Calculated properties

crystal  space group  case  measured  theory  remark  volume [Å³ per atom]
trigonal Te  No. 152  -2% biaxial strain in the (0001) plane  unstrained Te (P3121): volume 33.99 Å³/atom (diffraction)  CHGNet 0.3.0 (machine-learned potential)  doubtful: it relaxed to a cell whose proportions differ from the given one's by over 8%  37.4
Ir3Ni5Ge2Si6  Pm  +1% biaxial strain in the (001) plane  -  DFT-PBE  -  13.7
monoclinic LuInTa2O8  No. 3  +3% biaxial strain in the (001) plane  -  PET-OMat-S+D3(BJ) (machine-learned potential)  -  12.8
Heusler TaRu2Al  -  -  -  DFT-PBE  -  14.8